HSE06@PBE gives a nanosheet of S4Se2W3 a calculated lowest direct band-gap energy E_dir of 2.290 eV.
HSE06@PBE gives cubic SbNa3 (space group Fm-3m) a calculated lowest direct band-gap energy E_dir of 1.106 eV. In experiments on SbNa3 (hexagonal, Na3As type, P63/mmc), the band gap is 1.1 eV (n-type).
DFT (PBEsol) predicts that the indium gallium oxide InGaO3 (space group Cm) has a calculated lowest direct band-gap energy E_dir of 1.267 eV. Experimentally, InGaO3 (β-Ga2O3 type, C2/m) has a band gap of 3.3 eV (approximate).
DFT-LDA predicts that the hafnium nickel silicide HfNiSi (space group F-43m) (-3% isotropic strain within the (001) plane) has a calculated lowest direct band-gap energy E_dir of 0.850 eV.
DFT (PBEsol) gives Ba2GeTe3 (space group P-3m1) a calculated lowest direct band-gap energy E_dir of 0.566 eV.
DFT (PBEsol) predicts that WMoS3Se (space group P3m1) has a calculated lowest direct band-gap energy E_dir of 1.150 eV.
BLYP gives ordered CsCl0.2Br0.8 (space group I4/m) (+1.5% shear, axes [100] and [001]) a calculated lowest direct band-gap energy E_dir of 4.231 eV.
DFT (PBE) predicts that ordered Ga0.5Al0.5P0.5Sb0.5 (space group R3m) ((10-10) biaxial strain, ε∥ = +3%, ε⊥ = 0) (remark: doubtful: the gap is so narrow that the bands may be crossed or inverted) has a calculated lowest direct band-gap energy E_dir of 0.053 eV.
DFT (PBEsol) predicts that CeNiSn (space group P63/mmc) (remark: doubtful: the gap is so narrow that the bands may be crossed or inverted) has a calculated lowest direct band-gap energy E_dir of 0.139 eV.
DFT (PBEsol) gives KCNS (space group Pbcm) a calculated lowest direct band-gap energy E_dir of 4.003 eV.
DFT (PBEsol) predicts that C2SiTi (space group P3m1) (-1.5% isotropic strain within the (11-20) plane) has a calculated lowest direct band-gap energy E_dir of 0.688 eV.
PBE0@PBE gives potassium disilicate (K2Si2O5) (space group I4_1/a) (+2% isotropic strain within the (110) plane) a calculated lowest direct band-gap energy E_dir of 6.892 eV.
HSE06@PBE predicts that the calcium cadmium oxide CaCdO2 (space group P4/mmm) ((001) biaxial strain, ε∥ = +3.6%, ε⊥ = 0) has a calculated lowest direct band-gap energy E_dir of 2.239 eV. Experimentally, unstrained Cd0.5Ca0.5O (alloy, Fm-3m) has an optical gap of 2.83 eV.
HSEsol predicts that BTO (BaTiO3) (space group Pm) has a calculated lowest direct band-gap energy E_dir of 3.722 eV. In experiments on BaTiO3 (tetragonal, P4mm), the smallest direct gap is 3.13 eV (single crystal, 298 K, from k^2 extrapolation, optical absorption edge).
HSE06@PBE gives a nanosheet of bismuth telluride (Bi2Te3) a calculated lowest direct band-gap energy E_dir of 1.776 eV.
r²SCANh predicts that Th2CeO6 (space group Immm) (+1.6% uniaxial strain along [001]) has a calculated lowest direct band-gap energy E_dir of 3.019 eV.
DFT (PBE) predicts that aluminium sulfide (Al2S3) (space group R-3c) has a calculated lowest direct band-gap energy E_dir of 2.720 eV. When Al2S3 (P61) is measured, the band gap is 4.1 eV.
HSE06 hybrid DFT predicts that the potassium mercury titanium telluride K2HgTiTe4 (space group I-42m) has a calculated lowest direct band-gap energy E_dir of 2.210 eV.
DFT (PBEsol) predicts that ordered Zr0.75Hf0.25O2 (space group Pmm2) ([100] axis strained by +1.5%, remaining dimensions unchanged) has a calculated lowest direct band-gap energy E_dir of 4.067 eV.
HSE06@PBE gives InGaAlN3 (space group Cm) (-1.5% biaxial strain in the (001) plane) a calculated lowest direct band-gap energy E_dir of 2.390 eV.
vdW-DF predicts that HfO2 (space group Pca21) has a calculated lowest direct band-gap energy E_dir of 4.531 eV. As measured, HfO2 (phase not stated) has a smallest direct gap of 5.9 eV.
DFT-LDA gives wurtzite gallium nitride (space group P6_3mc) a calculated lowest direct band-gap energy E_dir of 1.948 eV. As measured, GaN (P63mc) has a band gap of 3.44 eV (wurtzite, 300 K).
r²SCAN+rVV10 predicts that rocksalt boron nitride has a calculated lowest direct band-gap energy E_dir of 6.518 eV. As measured, BN (hexagonal layered, P63/mmc) has a smallest direct gap of 6.36 eV (film, 300 K, photocurrent excitation spectroscopy).
HSE06@PBE gives the magnesium zinc oxide Mg2ZnO3 (space group P-6m2) (+0.5% isotropic strain within the (0001) plane) a calculated lowest direct band-gap energy E_dir of 4.266 eV.